Simulation summary

Ti4SiGe3 (Pmm2)
functional: PBE
remark: doubtful
density of states within about 0.2 eV of the Fermi level: 0.453 states/eV per atom

Hf3Zr2C2N3 (Cm), -1.5% biaxial strain in the (100) plane
functional: PBE
density of states within about 0.2 eV of the Fermi level: 0.236 states/eV per atom
energy relative to the unstrained cell: 9.771 meV/atom
mean in-plane stress, positive in tension: -8.500 GPa

BaEuTi₂O₆ (I4̄2m, no. 121)
functional: LDA
remark: doubtful
density of states within about 0.2 eV of the Fermi level: 0.567 states/eV per atom
spin polarisation near the Fermi level: 67.99 %

ordered Ta₀.₂Nb₀.₈N (P6̄m2, no. 187), (0001) biaxial strain, ε∥ = +1.5%, ε⊥ = 0
functional: PW91
density of states within about 0.2 eV of the Fermi level: 0.111 states/eV per atom

ordered ReS₁.₅Se₀.₅, ultrathin sheet
functional: PBEsol
density of states within about 0.2 eV of the Fermi level: 0.248 states/eV per atom

BaPd2CSe (P4mm), +1% biaxial strain in the (100) plane
functional: SCAN
density of states within about 0.2 eV of the Fermi level: 0.334 states/eV per atom

ordered Ta₀.₅Nb₀.₅C (R3̄m, no. 166), -1.5% biaxial strain parallel to (0001)
functional: MS2
density of states within about 0.2 eV of the Fermi level: 0.314 states/eV per atom
mean Fermi velocity: 8.018 10⁵ m/s

ordered Sn₀.₅Ge₀.₅ (Fmmm, no. 69), +2.25% shear deformation between [010] and [100]
functional: MS2
density of states within about 0.2 eV of the Fermi level: 0.366 states/eV per atom
energy relative to the unstrained cell: 1.169 meV/atom
shear stress: 0.737 GPa

L10 FePt (P4/mmm, no. 123)
functional: PBEsol
density of states within about 0.2 eV of the Fermi level: 0.642 states/eV per atom
mean Fermi velocity: 5.172 10⁵ m/s
spin polarisation near the Fermi level: -35.55 %
largest spin moment on one atom: 2.841 μB
energy relative to the CsCl type structure: -196.2 meV/atom
lab value: ordered moment 2.8 μB (for Fe, by neutron diffraction, on a bulk sample)

MnP-type FeAs (Pnma), +0.8% biaxial strain in the (001) plane
functional: PBEsol
remark: doubtful
density of states within about 0.2 eV of the Fermi level: 0.357 states/eV per atom

Se (Pbam, no. 55)
functional: revPBE+D3(BJ)
density of states within about 0.2 eV of the Fermi level: 0.468 states/eV per atom
energy relative to the P3121 structure: 88.77 meV/atom

TiTaRu₂ (P4/mmm, no. 123), -1% biaxial strain parallel to (001)
functional: PBE
remark: doubtful: the average over energy may be far from the value at the Fermi level itself, and can even change the other way
density of states within about 0.2 eV of the Fermi level: 0.775 states/eV per atom